{"formula": "NaCaLaBr6", "sg": "P3", "xc": "mBEEF", "calculated energy gap [eV]": 3.37}
{"formula": "Zr3PdPtNiAl3", "sg": "P-6", "xc": "HSEsol+SOC", "average DOS within approximately ±0.2 eV of the Fermi level [states/eV per atom]": 0.229}
{"formula": "cubic double perovskite Sr2MnWO6", "sg": "Fm-3m", "xc": "HSE12s", "max. atomic spin moment ms [μB]": 4.410, "measured": "Sr2MnWO6 (P21/c): ordered moment 4.54 μB (for Mn, 2.4 K, neutron powder diffraction)"}
{"formula": "AlYO3", "sg": "P2_1/m", "xc": "MACE-MPA-0 (machine-learned potential)", "atomic volume [Å³/atom]": 13.8, "measured": "AlYO3 (P63/mmc): volume 12.34 Å³/atom (diffraction)"}
{"formula": "ZrTaNb2", "sg": "Fm-3m", "xc": "r²SCAN", "heat of formation [eV per atom]": 0.08}
{"formula": "CaPr2S3", "sg": "P-3m1", "xc": "GGA-PBEsol", "average DOS within approximately ±0.2 eV of the Fermi level [states/eV per atom]": 2.063, "spin polarization near the Fermi level [%]": 86.26, "max. atomic spin moment ms [μB]": 2.075}
{"formula": "Y2PdGa", "sg": "Amm2", "xc": "GGA-PBEsol", "heat of formation [eV per atom]": -0.76}
{"formula": "ordered NaGaS0.5Te1.5", "sg": "P3m1", "xc": "PET-OMAD-S (machine-learned potential)", "remark": "doubtful: it includes the strain energy of another functional's geometry", "heat of formation [eV per atom]": -0.13}
{"formula": "Li2BaO2", "sg": "P-3m1", "xc": "GGA-PBEsol", "εs": 19.9}
{"formula": "L10 CrPt", "sg": "P4/mmm", "xc": "GGA-PBEsol", "magnetic moment [μB per atom]": 0.00}
{"formula": "La4SnS3", "sg": "I4/mmm", "xc": "r²SCAN+D3(BJ)", "atomic volume [Å³/atom]": 27.9}
{"formula": "ordered Ba0.5Ca0.5MoO4", "sg": "I-4", "xc": "PET-OMAD-S (machine-learned potential)", "transverse sound velocity vt of the polycrystalline aggregate [km/s]": 2.470, "Debye temperature from elastic constants [K]": 336.6}